First-principles data

KTlAl2Se4 in I422 by r²SCAN+rVV10 => volume per atom 25.6 Å3/atom
Zr4NbGa3 in I4/mcm by PBE => ΔH_f -0.51 eV atom⁻¹
Na2CrAs2 in I-42d by r2SCAN => ΔH_f -0.38 eV atom⁻¹
Ca4NiO5 in P21/m by r²SCAN+U => ρ 3.90 g/cm3, energy above the lowest-energy combination of other phases 52 meV atom⁻¹
CaAgBr3 in P-3m1 by optB86b-vdW => volume per atom 30.2 Å3/atom
SrTa4O11 in Cmmm, temperature: 1200 by PET-MAD, by classical dynamics at 300 K => linear CTE at 300 K (MD, universal potential) 3.5 ppm/K
Zr2Fe3Si in R-3m by PBE => ρ 7.26 g/cm3, energy above the lowest-energy combination of other phases 15 meV atom⁻¹, cohesive energy of the solid 5.81 eV atom⁻¹, density of states at the Fermi level 0.50 per eV per atom
Zn3TeO6 (trizinc tellurate) in R-3 by PBE => volume per atom 11.8 Å3/atom; vs expt.: Zn3TeO6 (C2/c): volume = 11.32 Å³/atom (293 K, diffraction)
Cs3LaBr6 in R-3c by r2SCAN => ρ 3.55 g/cm3, energy above the lowest-energy combination of other phases 9 meV atom⁻¹, cohesive energy of the solid 3.57 eV atom⁻¹
MgV2Te3 in Cmc21 by r²SCAN+rVV10 => ΔH_f -0.74 eV atom⁻¹
LuNiGa in Pnma by r2SCAN => magnetic moment 0.00 μB/atom
LaAu2Sn in Fm-3m by r2SCAN => modulus of rigidity 15.2 GPa, E-modulus 43 GPa
K2Te3 in Pnma by r²SCAN+rVV10 => magnetic moment 0.00 μB/atom
LiYZnBi2 in P63/mmc by r2SCAN => volume per atom 26.8 Å3/atom
PdBr4 in P2/c, gap: HSE06, wavelength: 589, thickness: 500 by r2SCAN => calculated Kane energy E_P of the lowest direct interband transition 0.00 eV
Co2(PO4)F in P-1 by r²SCAN+U => volume per atom 12.3 Å3/atom
Na2CdSe2 in Ibam by PBEsol => volume per atom 25.8 Å3/atom
EuCu2 in Imma by r2SCAN => bulk elastic modulus 61 GPa
beta-zirconium nitride bromide by r²SCAN+rVV10 => calculated band gap of the free-standing monolayer 1.94 eV
Rb3GdF6 in P21/c by PBE => volume per atom 22.3 Å3/atom
Rb2FeO3 in Cmcm by r²SCAN+U => calculated smallest valence-to-conduction band separation at the same k-point 1.16 eV
TaO2Cl (tantalum dioxide chloride) in Cmcm by r²SCAN+rVV10 => volume per atom 17.9 Å3/atom
Ag2Se in Fm-3m by HSE06 => ΔH_f -0.16 eV atom⁻¹; vs expt.: Ag2Se (P212121): formation enthalpy = -38 kJ/mol (298 K)
CsAu4 in Cmcm by r2SCAN => magnetic moment 0.00 μB/atom
WFeCo4Ga2 in I41/amd by r2SCAN => ΔH_f -0.15 eV atom⁻¹
La2Bi in I4/mmm, element: F by r2SCAN => unsigned volume change on fluorine uptake, per atom taken up 5.3 Å³
Fe2ThUO6 in Pmc21 by r²SCAN+U => ρ 9.08 g/cm3, energy above the lowest-energy combination of other phases 97 meV atom⁻¹
K4RhO5 in I4 by HSE06 => volume per atom 17.8 Å3/atom
CoPdP in P4/nmm by r2SCAN => ρ 8.75 g/cm3, energy above the lowest-energy combination of other phases -60 meV atom⁻¹, cohesive energy of the solid 4.62 eV atom⁻¹, density of states at the Fermi level 0.23 per eV per atom
B2CO in I-4m2 by r2SCAN => ΔH_f -0.90 eV atom⁻¹
NaCoCl3 in Cc by PBE => volume per atom 30.3 Å3/atom
Ba2ThTiO6 in Fm-3m by r2SCAN => ΔH_f -3.48 eV atom⁻¹